Task: estimate the r²SCAN result for BaFe₂GeSe₆ [P4/ncc].
Answer: highest magnetic moment on any atom 3.48 μ_B, volume magnetization μ0M 0.00 T and energy by which FM order is favored over the best competing order -316 meV per magnetic atom

Q: What does r²SCAN give for KCuCl2F [P-1] (remark: the magnetic order is undecided)?
A: The highest magnetic moment on any atom is 0.63 μ_B, the volume magnetization μ0M is 0.00 T and the energy by which FM order is favored over the best competing order is -0.3 meV per magnetic atom.

Task: estimate the r2SCAN+U result for MnO2 [Pa-3].
Answer: highest magnetic moment on any atom 2.63 μ_B, volume magnetization μ0M 0.00 T and energy by which FM order is favored over the best competing order -26 meV per magnetic atom
Measurements on MnO2 (P42/mnm) find an ordered moment of 2.34 μB (for Mn).

Q: What does r²SCAN give for LaTi₄Pd₂ [R-3m] (remark: the magnetic order is undecided)?
A: The highest magnetic moment on any atom is 0.61 μ_B, the volume magnetization μ0M is 0.00 T, the magnitude of the spin polarisation of the Fermi-level density of states is 0.00 % and the energy by which FM order is favored over the best competing order is -4 meV per magnetic atom.

Q: What does r2SCAN+U+rVV10 give for CrTiF8 [P-1] (remark: the magnetic order is undecided)?
A: The highest magnetic moment on any atom is 1.55 μ_B, the volume magnetization μ0M is 0.05 T and the energy by which FM order is favored over the best competing order is -2 meV per magnetic atom.

Task: estimate the r²SCAN result for Li₂FeGe [F-43m].
Answer: highest magnetic moment on any atom 2.92 μ_B, volume magnetization μ0M 0.00 T, magnitude of the spin polarisation of the Fermi-level density of states 0.00 % and energy by which FM order is favored over the best competing order -165 meV per magnetic atom

Task: estimate the r2SCAN+rVV10 result for Mn₅AgAs₂ [Amm2].
Answer: highest magnetic moment on any atom 4.15 μ_B, volume magnetization μ0M 0.00 T and magnitude of the spin polarisation of the Fermi-level density of states 0.00 %

Q: What does r²SCAN give for Na2MgMn2P2F2 [P-3m1]?
A: The highest magnetic moment on any atom is 3.86 μ_B, the volume magnetization μ0M is 0.00 T and the energy by which FM order is favored over the best competing order is -241 meV per magnetic atom.

Task: estimate the r²SCAN result for NaV₄O₈ [I-4].
Answer: highest magnetic moment on any atom 1.03 μ_B, volume magnetization μ0M 0.41 T, magnitude of the spin polarisation of the Fermi-level density of states 100 % and energy by which FM order is favored over the best competing order 14 meV per magnetic atom

Task: estimate the r²SCAN result for iron carbide (Fe₃C) [R-3c].
Answer: highest magnetic moment on any atom 2.31 μ_B, volume magnetization μ0M 1.99 T, magnitude of the spin polarisation of the Fermi-level density of states 55 % and energy by which FM order is favored over the best competing order 79 meV per magnetic atom
When Fe3C (Pnma) is measured, the saturation magnetisation is 1.24 T (293 K).

Q: What does r2SCAN+U give for Cu₃MnInSnO₆ [C2] (remark: the magnetic order is undecided)?
A: The highest magnetic moment on any atom is 4.28 μ_B, the volume magnetization μ0M is 0.00 T and the energy by which FM order is favored over the best competing order is -1 meV per magnetic atom.

Q: What does r²SCAN give for Ti2MnGa [F-43m]?
A: The highest magnetic moment on any atom is 3.44 μ_B, the volume magnetization μ0M is 0.00 T and the magnitude of the spin polarisation of the Fermi-level density of states is 96 %.

Task: estimate the r²SCAN result for SrNbWTe₅ [P2₁/m].
Answer: highest magnetic moment on any atom 0.32 μ_B, volume magnetization μ0M 0.00 T, magnitude of the spin polarisation of the Fermi-level density of states 0.00 % and energy by which FM order is favored over the best competing order -9 meV per magnetic atom

Q: What does r2SCAN+U give for SrAcFeTaO₆ [P1]?
A: The highest magnetic moment on any atom is 3.45 μ_B, the volume magnetization μ0M is 0.00 T and the energy by which FM order is favored over the best competing order is -7 meV per magnetic atom.

Q: What does r²SCAN give for Cu₂C [P-3m1] (remark: the magnetic order is undecided)?
A: The highest magnetic moment on any atom is 0.12 μ_B, the volume magnetization μ0M is 0.01 T and the magnitude of the spin polarisation of the Fermi-level density of states is 5 %.

Q: What does r²SCAN give for Ca₅Fe₂N₆ [C2/c]?
A: The highest magnetic moment on any atom is 1.57 μ_B, the volume magnetization μ0M is 0.00 T and the energy by which FM order is favored over the best competing order is -2 meV per magnetic atom.

Task: estimate the r2SCAN+rVV10 result for Mn3Se2S [P63/mmc].
Answer: highest magnetic moment on any atom 4.27 μ_B, volume magnetization μ0M 0.00 T and energy by which FM order is favored over the best competing order -205 meV per magnetic atom

Task: estimate the r2SCAN+U result for Na₉Tl₃NiCo₇W₆O₃₂ [P1].
Answer: highest magnetic moment on any atom 2.46 μ_B, volume magnetization μ0M 0.00 T and energy by which FM order is favored over the best competing order -68 meV per magnetic atom

Q: What does r²SCAN give for CeTiGe2 [P21/m] (remark: the magnetic order is undecided)?
A: The highest magnetic moment on any atom is 0.95 μ_B, the volume magnetization μ0M is 0.00 T and the magnitude of the spin polarisation of the Fermi-level density of states is 0.00 %.

Task: estimate the r2SCAN+U result for Li₂Ni₂(SO₄)₃ [C2/c].
Answer: highest magnetic moment on any atom 1.74 μ_B, volume magnetization μ0M 0.00 T and energy by which FM order is favored over the best competing order -6 meV per magnetic atom

Q: What does r²SCAN give for CuHfVO₅ [P-1]?
A: The highest magnetic moment on any atom is 0.76 μ_B, the volume magnetization μ0M is 0.00 T, the magnitude of the spin polarisation of the Fermi-level density of states is 100 % and the energy by which FM order is favored over the best competing order is -28 meV per magnetic atom.

Task: estimate the r²SCAN result for KCu₂Cl₄F [P-1].
Answer: highest magnetic moment on any atom 0.62 μ_B and volume magnetization μ0M 0.00 T

Task: estimate the r²SCAN result for MnCoIr₂ [P4/mmm].
Answer: highest magnetic moment on any atom 3.49 μ_B, volume magnetization μ0M 0.30 T, magnitude of the spin polarisation of the Fermi-level density of states 40 % and energy by which FM order is favored over the best competing order -163 meV per magnetic atom

Task: estimate the r²SCAN result for ZrFe₅Ge [Pmn2₁].
Answer: highest magnetic moment on any atom 2.80 μ_B, volume magnetization μ0M 1.45 T, magnitude of the spin polarisation of the Fermi-level density of states 26 % and energy by which FM order is favored over the best competing order 24 meV per magnetic atom

Q: What does r2SCAN+rVV10 give for V₃PdSb₃ [P2₁/c]?
A: The highest magnetic moment on any atom is 2.16 μ_B, the volume magnetization μ0M is 0.00 T and the magnitude of the spin polarisation of the Fermi-level density of states is 0.00 %.

Q: What does r2SCAN+rVV10 give for CuTiS₂ [R3m] (remark: the magnetic order is undecided)?
A: The highest magnetic moment on any atom is 0.37 μ_B, the volume magnetization μ0M is 0.05 T, the magnitude of the spin polarisation of the Fermi-level density of states is 13 % and the energy by which FM order is favored over the best competing order is 1 meV per magnetic atom.

Q: What does r2SCAN+U give for CoSc₂ZrO₆ [Pna2₁]?
A: The highest magnetic moment on any atom is 2.47 μ_B, the volume magnetization μ0M is 0.00 T and the energy by which FM order is favored over the best competing order is -18 meV per magnetic atom.

Q: What does r²SCAN give for Ti₃CrSn₈ [C2]?
A: The highest magnetic moment on any atom is 3.11 μ_B, the volume magnetization μ0M is 0.00 T, the magnitude of the spin polarisation of the Fermi-level density of states is 0.00 % and the energy by which FM order is favored over the best competing order is -34 meV per magnetic atom.

Task: estimate the r2SCAN+rVV10 result for chromium monocarbide (CrC) [P6₃/mmc].
Answer: highest magnetic moment on any atom 1.25 μ_B, volume magnetization μ0M 0.00 T, magnitude of the spin polarisation of the Fermi-level density of states 0.00 % and energy by which FM order is favored over the best competing order -96.8 meV per magnetic atom

Task: estimate the r²SCAN result for Y₂AgIn₂ [P2₁/m] (remark: the magnetic order is undecided).
Answer: highest magnetic moment on any atom 0.08 μ_B, volume magnetization μ0M 0.01 T, magnitude of the spin polarisation of the Fermi-level density of states 15 % and energy by which FM order is favored over the best competing order 3 meV per magnetic atom

Task: estimate the r²SCAN result for KBaNiIrO₆ [C2/m] (remark: the magnetic order is undecided).
Answer: highest magnetic moment on any atom 1.70 μ_B, volume magnetization μ0M 0.00 T and energy by which FM order is favored over the best competing order -1 meV per magnetic atom

Q: What does r2SCAN+rVV10 give for ScCoNi3As4 [Pmm2]?
A: The highest magnetic moment on any atom is 2.06 μ_B and the magnitude of the spin polarisation of the Fermi-level density of states is 15 %.